When hexagonal NiO (nickel oxide) (space group P63/mmc, no. 194) is calculated with hybrid DFT (HSE06), the volume is 9.2 Å³ per atom. Measurements on NiO (Fm-3m) find a volume of 9.08 Å³/atom (diffraction).
We ran DFT-PBEsol on hexagonal Sc3Zr3NiSb2 (scandium zirconium nickel antimonide) (space group P-62m, no. 189) and found that its volume is 21.0 Å³ per atom.
When the (010) surface of FeCoSi (space group C2/m) is calculated with DFT (r2SCAN), the work function is 4.76 eV.
When monoclinic BeN4Sc2Si (space group P21, no. 4) is calculated with DFT (r2SCAN), the volume is 10.7 Å³ per atom.
When monoclinic Au2O3Sb (space group P21/c, no. 14) is calculated with r2SCAN+rVV10, the formation energy is -0.85 eV per atom.
We ran r2SCANh on orthorhombic BaTiS3 (barium titanium sulfide) (space group Cmc21, no. 36) and found that its theoretical least direct gap is 0.77 eV, its theoretical band gap with spin-orbit coupling is 0.77 eV, its density is 4.00 g/cm³ and its energy above competing phases is -9 meV/atom. In the lab, BaTiS3 (hexagonal room-temperature phase, P63cm) shows a band gap of 0.3 eV (300 K, scanning tunnelling spectroscopy). In the lab, BaTiS3 (quasi-1D hexagonal, P63cm) shows a band gap of 0.35 eV (polarised infrared transmission).
We ran DFT (r2SCAN) on Ag2SiO3(O2) (space group P21) and found that its density is 5.25 g/cm³, its energy above competing phases is 96 meV/atom and its cohesive energy is 4.19 eV/atom.
We ran r2SCAN+rVV10 on trigonal Cr4K4SeTe7 (space group P3m1, no. 156) and found that its density is 4.88 g/cm³, its energy above competing phases is 12 meV/atom and its cohesive energy is 3.27 eV/atom.
When SrMn2Co2Al2Ge2 (space group I4mm) is calculated with DFT (r2SCAN), the magnetic moment is 0.00 μB per atom.
When tetragonal intermetallic LaMoGa (space group P4/nmm, no. 129) is calculated with DFT (r2SCAN), the formation energy is -0.25 eV per atom.
We ran DFT (r2SCAN) on tetragonal Co2Al3Si (cobalt aluminum silicide) (space group P4/nmm, no. 129) and found that its bulk modulus is 141 GPa.
When monoclinic BaIrTe3 (barium iridium telluride) (space group P21/c, no. 14) is calculated with DFT (r2SCAN), the theoretical band gap is 0.37 eV.